Calculated properties

ScSbSe2Te (R3m, #160), +1.6% equibiaxial strain in (0001); DFT (LDA) (remark: doubtful); electronic density of states near the Fermi level (within about 0.2 eV) 0.104 states/eV per atom
Y2MgGeS6 (P-6m2, #187); DFT (PBE); V/N 24 Å^3/atom
Ag3Sb (Pmmn, #59); AM05; electronic density of states near the Fermi level (within about 0.2 eV) 0.229 states/eV per atom
ZnCd2S3 (Imm2, #44); r²SCAN+D4 (remark: without LO-TO splitting); highest-frequency Γ mode without LO–TO splitting 319 cm⁻¹
rhombohedral Al4C3; GLLB-SC; calculated Eg^dir 3.337 eV
W3VS8 (Pmm2); DFT (LDA); electronic density of states near the Fermi level (within about 0.4 eV) 0.236 states/eV per atom
GaKSe2 (I-42d, #122); PET-OMat-S (machine-learned potential); lowest ω_opt(Γ) (< 0 if imaginary) 42.75 cm⁻¹
Fe4PtNi2 (R-3m), on the lattice of Fe4CoNi2; AM05; electronic density of states near the Fermi level (within about 0.2 eV) 1.163 states/eV per atom; spin polarisation near the Fermi level -68.25 %; largest on-site spin moment 2.705 μB
SnZrBa2O6 (P4/mmm, #123); RPBE; calculated Eg 2.0 eV; vs expt.: BaZr0.5Sn0.5O3 (alloy, Pm-3m): band gap = 4.2 eV (UV-vis diffuse reflectance at room temperature)
PtPdGeSi (Pm, #6), +1.5% equibiaxial strain in (001); DFT (PBEsol); cell parameter a 5.775 Å; unit cell dimension b 3.618 Å; c 5.978 Å; ρ 10.70 g/cc; mean nearest-neighbour distance 2.468 Å; shortest Si nearest-neighbour distance 2.413 Å
ZrNF (F-43m); DFT (PBEsol); bulk elastic modulus 215 GPa
β′-AgMg; DFT (r2SCAN); V/N 18 Å^3/atom; vs expt.: volume = 18.00 Å³/atom (diffraction)
La3BaSb3S (P-6m2, #187), pressurized to 6 GPa; PET-OMat-S (machine-learned potential); V/N 35 Å^3/atom
ordered Si0.5Sn0.5 (P3m1, #156); DFT (PBEsol); electronic density of states near the Fermi level (within about 0.2 eV) 0.175 states/eV per atom
Cu2Hg2N (P4/mmm); DFT (PBE); ρ 10.12 g/cc; mean nearest-neighbour distance 2.258 Å; cell parameter a 3.875 Å; c 5.924 Å; mean first-shell distance at the Hg site 2.784 Å
CoNiSi4 (P4/mmm), -3% biaxial strain in the (001) plane; GFN1-xTB (tight binding); lowest ω_opt(Γ) (< 0 if imaginary) 73.54 cm⁻¹
SiO2 (P6_422, #181); AM05; calculated Eg 5.6 eV; vs expt.: SiO2 (phase not stated): band gap = 9.0 eV (indirect)
Zn2RbAsS (I-4m2, #119); r²SCAN0; calculated Eg^dir 1.765 eV
InGa4As5 (I-4); GW (G₀W₀@PBE); calculated Eg^dir 0.959 eV; vs expt.: Ga0.8In0.2As (alloy, F-43m): band gap = 1.13 eV (film, 300 K, direct, epitaxial single crystal on (100) GaAs, n = 1e17 to 1e18 cm-3, electroreflectance)
Ti2ZrN2O (I4mm, #107), +1% equibiaxial strain in (100); RPBE; calculated Eg 0.0 eV
NbScSrBaO6 (P4/nmm, #129), under uniaxial strain of -2.4% in the [110] direction; DFT (PBE); ΔE vs. the undeformed cell 7.293 meV per atom; uniaxial tensile stress (negative in compression) -6.978 GPa
GaInNAs (P3m1, #156), under uniaxial strain of +3.6% in the [1-100] direction; DFT (PBEsol); cell parameter a 3.692 Å; c 6.550 Å; ρ 6.024 g/cc; mean nearest-neighbour distance 2.224 Å; shortest As nearest-neighbour distance 2.506 Å; maximum distance from As to its first-shell neighbors 2.553 Å
ordered In0.5Ga0.5Se0.75Te0.25 (P3m1, #156), strained +0.75% in shear between [1-100] and [0001]; rev-vdW-DF2; ΔE vs. the undeformed cell 0.047 meV per atom; stress in shear 0.066 GPa
SnS2, freestanding sheet; DFT (PBEsol); hole effective mass mh* harmonically averaged over directions 0.833 m0
Co4Mg17Ba2 (I-42m, #121); DFT (PBE); cell parameter a 9.967 Å; c 9.987 Å
Li2MnFeO4 (P2), +1.5% uniaxial strain along [010], other dimensions held; DFT (PBEsol) (remark: doubtful); maximum distance from Fe to its first-shell neighbors 2.125 Å
Hf3NiSi4 (Pm), +2.25% biaxial strain in the (010) plane; DFT (PBE); electronic density of states near the Fermi level (within about 0.2 eV) 0.512 states/eV per atom
HfTi3O8 (P2/m); LAK; calculated Eg 2.5 eV
moissanite-6H (SiC); GFN1-xTB (tight binding); total energy with respect to the R3m structure -2.81 meV per atom
Cd3HgSe2Te2 (Pmm2); DFT (LDA) (remark: doubtful); GH 13.86 GPa; VRH Young's modulus 38.10 GPa; polycrystalline Poisson's ratio ν (Hill average) 0.374; longitudinal sound speed in the polycrystalline material 3.256 km/s; speed of sound (shear waves, polycrystal) 1.459 km/s; Debye characteristic temperature from elastic data 157.1 K
Mn2ZnSe4 (Fd-3m, #227), +2.4% equibiaxial strain in (001); DFT (PBE); ρ 5.279 g/cc; mean nearest-neighbour distance 2.512 Å; shortest Se nearest-neighbour distance 2.499 Å; maximum distance from Se to its first-shell neighbors 2.612 Å; out-of-plane strain ε⊥ for the (001) orientation -3.406 %
ordered GeS0.25Se0.5Te0.25 (Pm, #6); optB88-vdW; calculated Eg 0.8 eV